DFT results

When defect chalcopyrite cadmium indium telluride (space group I-4, No. 82) is calculated with HSE06+D3, the calculated E_g is 1.72 eV. When CdIn2Te4 (I-4) is measured, the band gap is 1.15 eV (indirect).
When full-Heusler Ru2SnTi is calculated with r2SCAN+D3, the V/N is 15.1 Å³/atom.
When tetragonal thallium indium ditelluride is calculated with r2SCAN+D4, the unit cell dimension a is 8.612 Å and the c is 7.278 Å. As measured, it has a = 8.478, c = 7.186 Å (diffraction).
We ran PBE+D3 on fergusonite lanthanum niobate (space group C2/c, No. 15) and found that its ε_inf is 4.75.
When α-diplatinum silicide is calculated with B3LYP, the unit cell dimension a is 4.000 Å and the c is 6.003 Å. In experiments on it, a = 3.948, c = 5.963 Å (diffraction).
When 1T-ZrSe2 (space group P-3m1) is calculated with B3LYP (remark: it relaxed far from the starting structure; the highest of several in any direction), the ω_LO(Γ) is 255 cm⁻¹.
We ran LAK on molybdenum sesquisulfide (Mo2S3) (space group P21/m, No. 11) and found that its formation enthalpy is -0.79 eV per atom. In the lab, it shows a formation enthalpy of -98 kcal/mol (298 K).
When BaFe12O19 (space group P63/mmc) is calculated with PBE0, the calculated E_g is 3.48 eV.